First-principles data

Q: What does PET-MAD-S 1.6 (machine-learned potential) give for a S-for-Sb substitution (next to 3 Ga and 1 In) in Ga₂InSb₃ (P3m1) (1 of 12 replaced)?
A: The substitution energy is 0.14 eV.

Q: What does DFT-PBEsol give for AgAu2 (Immm)?
A: The DOS within ~0.2 eV of EF is 0.260 states/eV per atom and the average vF is 12.17 10⁵ m/s.

Task: estimate the revPBE result for an O-for-N substitution (site 4 of 4) in α-Si₃N₄ (1 of 16 replaced) (remark: doubtful: it includes the strain energy of another functional's geometry).
Answer: substitution energy 1.68 eV

Task: estimate the PBE0@PBE result for the (1 1 0) surface of MgO (Fm3̄m) (9.0 Å thick film).
Answer: electron affinity χ 2.07 eV
Experiment gives MgO (Fm-3m) an electron affinity of 1 eV.

Q: What does DFT-PBE give for F substituting for O (site 2 of 3) in Nb2O5 (Pbam) (1 in 20)?
A: The lattice parameter a is 5.680 Å, the unit-cell parameter b is 12.27 Å, the lattice parameter c is 3.570 Å, the mean nearest-neighbor distance dNN of the dopant site is 1.923 Å and the relative change in volume per atom is -0.524 %.

Task: estimate the DFT-PBEsol result for RbCs₅Cl₆ (P3̄m1) (remark: doubtful).
Answer: direction-averaged hole mass mh (harmonic mean) 6.997 m0

Task: estimate the DFT-r2SCAN result for the (11-20) surface of In2PAs (R3m) (8.6 Å film).
Answer: electron affinity χ 4.01 eV

Q: What does r2SCAN+D4 give for a neutral Bi-on-Sb antisite defect in Bi₂Sb₂Se₃Te₃ (P1̄) (30-atom cell, chemical potentials of the pure elements) (remark: doubtful: it includes the strain energy of another functional's geometry)?
A: The formation energy E_f is -0.31 eV.

Task: estimate the PET-OMAD-S (machine-learned potential) result for Ta₅Sb₄ (I4/m).
Answer: cell volume per atom 20.5 Å3/atom
In experiments on Ta5Sb4 (I4/m), the volume is 20.62 Å³/atom (293 K, diffraction).

Q: What does DFT-PBE give for a neutral O vacancy (site 4 of 6) in Pb3ZrTi2O9 (Pmm2) (30-atom cell)?
A: The mean radial displacement of the defect's first coordination shell (positive outward) is 0.118 Å and the largest host-atom relaxation distance is 0.229 Å.

Task: estimate the DFT-PBE result for the (1 1 0) surface of Cu₂TiMg (P4/mmm) (8.8 Å thick film).
Answer: average nearest-neighbor distance 2.571 Å, film thickness t from the outermost nuclear positions 6.952 Å and separation of the closest pair of atoms 2.510 Å

Task: estimate the PET-OMat-S (machine-learned potential) result for the (11-20) surface of TaNbC2 (R-3m) (6.3 Å film).
Answer: surface energy σ 2.85 J/m^2

Q: What does rev-vdW-DF2 give for Mo₂S₃Te (P1)?
A: The calculated maximum gap around the Fermi energy is 0.633 eV and the calculated highest occupied to lowest unoccupied eigenvalue gap is 0.633 eV.

Task: estimate the PBE0@PBE result for a 2D form of Ga₇AlTe₄Se₄ (remark: doubtful).
Answer: ionization potential 5.78 eV

Q: What does DFT (LDA) give for a neutral missing Ge atom (next to 4 Si) in GeSi₂ (P3m1) (germanium-rich, 36 atoms/cell)?
A: The formation energy E_f is 2.01 eV.

Q: What does r2SCAN+D3(BJ) give for In₄TeSeS₂ (Pm)?
A: The ΔEf is -0.63 eV per atom.